DFT results

| Formula | Space group | System | Method | Computed E$_{gap}$ [eV] | measured |
|---|---|---|---|---|---|
| MnGe$_4$ | Fmmm | - | PBEsol+DMFT | 0.00 | - |
| ordered GaTe$_{0.5}$Se$_{0.5}$ | Ima2 | - | HSE06 hybrid DFT | 0.51 | GaTe0.5Se0.5 (alloy, monoclinic, C2/m): band gap 1.8 eV (nanostructure, photoluminescence) |
| C8O4Te2 | Pnnm | +3% biaxial strain in the (001) plane | mBJ | 1.77 | - |
| YPd2 | Fd-3m | - | HSE06 hybrid DFT | 0.00 | - |
| TiAlMo$_5$ | Fmm2 | - | r²SCAN-L | 0.00 | - |
| PdAg2Se | Cmcm | -1.5% biaxial strain in the (001) plane | r2SCAN meta-GGA | 0.00 | - |
| VAg$_5$ | P2/m | - | SOGGA | 0.00 | - |
| ScAuP2Se6 | P-31c | - | HSE06+D3(BJ) | 1.99 | - |